Computed values

1. Ag<sub>3</sub>Sn<sub>4</sub> (space group R-3m): SevenNet-l3i5 (machine-learned potential) volume 24.9 A^3/atom
2. rhombohedral potassium niobium oxide (space group R3m): DFT-PBEsol volume 12.8 A^3/atom [experiment: KNbO3 (P4mm): volume = 12.98 Å³/atom (diffraction)]
3. CoAsO4 (space group C2/m), +2.4% biaxial strain in the (100) plane: rVV10 volume 11.0 A^3/atom
4. Pd<sub>5</sub>Ag<sub>3</sub> (space group Cmmm), ε_[010] = +1.6%, uniaxial: DFT-HSE06 volume 15.9 A^3/atom
5. MgScSe2 (space group R-3m): DFT-r2SCAN volume 20.5 A^3/atom
6. Ga<sub>5</sub>N<sub>3</sub>As<sub>2</sub> (space group R3m), at a pressure of 5 GPa: HISS volume 14.6 A^3/atom
7. AlBP<sub>2</sub> (space group P3m1): DFT-PBEsol volume 15.8 A^3/atom
8. Al<sub>2</sub>B<sub>3</sub>N<sub>5</sub> (space group I-4m2), at a pressure of 4 GPa: PET-MAD-S 1.6 (machine-learned potential) volume 7.4 A^3/atom
9. Pd<sub>2</sub>CuSn (space group I4/mmm): DFT-r2SCAN volume 15.3 A^3/atom
10. Hg<sub>4</sub>ZnSe<sub>2</sub>Te<sub>3</sub> (space group R3m), (11-20) biaxial strain, ε = -2%: LC-ωPBE+SOC volume 29.0 A^3/atom
11. Pb<sub>3</sub>SnTe<sub>4</sub> (space group R-3m): optB88-vdW volume 34.6 A^3/atom
12. Rh<sub>3</sub>NiAl<sub>2</sub> (space group P4/mmm): DFT-HSE06 volume 12.9 A^3/atom
13. SrOs<sub>2</sub>O<sub>6</sub> (space group P-31m): DFT-HSE06 volume 14.0 A^3/atom
14. D03 Fe<sub>3</sub>Ge, ε_[111] = +1.2%, uniaxial: optB88-vdW volume 11.7 A^3/atom [experiment: unstrained Fe3Ge (P63/mmc): volume = 12.21 Å³/atom (diffraction)]
15. InGa<sub>2</sub>P<sub>2</sub>Sb (space group Imm2): vdW-DF3-opt1 volume 24.7 A^3/atom
16. TaNbRu2 (space group Imma): PET-OMAD-S (machine-learned potential) volume 15.5 A^3/atom
17. CsPbGaCl6 (space group P312): PBEsol+D3(BJ) volume 32.4 A^3/atom
18. Mn<sub>4</sub>Rh<sub>4</sub>BiSb<sub>3</sub> (space group P-43m): PET-OMat-S (machine-learned potential) volume 19.4 A^3/atom
19. AlIn<sub>3</sub>Te<sub>4</sub> (space group Pm-3m): PET-OMat-S (machine-learned potential) volume 29.7 A^3/atom
20. Sc<sub>3</sub>HfZr<sub>2</sub>Ru<sub>6</sub> (space group Immm): r2SCAN+rVV10 volume 16.5 A^3/atom
21. AuCu6Ge (space group P-6m2): DFT (LDA) volume 12.2 A^3/atom
22. MgCd<sub>2</sub>Pd<sub>3</sub>Zn<sub>2</sub> (space group Immm): HISS volume 16.2 A^3/atom
23. Nb<sub>5</sub>Fe (space group P4/mmm): HISS volume 17.2 A^3/atom
24. sinoite (disilicon dinitride oxide): OFR2 volume 11.9 A^3/atom [experiment: volume = 11.76 Å³/atom (diffraction)]
25. Cu<sub>2</sub>Zn<sub>3</sub>O<sub>5</sub> (space group R3m): DFT-PBEsol volume 11.5 A^3/atom
26. BaPtZnIn (space group R3m), ε_[0001] = -0.75%, uniaxial: HSE12s+SOC volume 26.8 A^3/atom
27. HfNb2Ti3N6 (space group P312): DFT-r2SCAN volume 10.6 A^3/atom
28. CuInSTe (space group I2<sub>1</sub>2<sub>1</sub>2<sub>1</sub>): DFT (LDA) volume 24.3 A^3/atom
29. Y<sub>2</sub>LuInO (space group P4/mmm), at a pressure of 15 GPa: DFT-r2SCAN volume 18.6 A^3/atom
30. Cu2In (space group Cmcm): r2SCAN+SOC volume 15.0 A^3/atom
31. TaSi (space group P-6m2): PET-OMAD-S (machine-learned potential) volume 15.6 A^3/atom
32. W<sub>4</sub>MoN<sub>5</sub> (space group P-6m2): DFT-r2SCAN volume 10.2 A^3/atom